Simulation summary

Formula & Space group & System & Functional & Remark & Result & lab value \\
\hline
GaTe & - & sheet & rev-vdW-DF2 & doubtful & hole eff. mass (directional harmonic avg.) 2.106 m₀ & - \\
delafossite CuAlO2 & R-3m & (0001) in-plane biaxial strain of +1.2% & PET-OMAD-S (machine-learned potential) & - & average volume per atom 10.1 Å^3/atom & unstrained CuAlO2 (R-3m): volume = 10.04 Å³/atom (diffraction) \\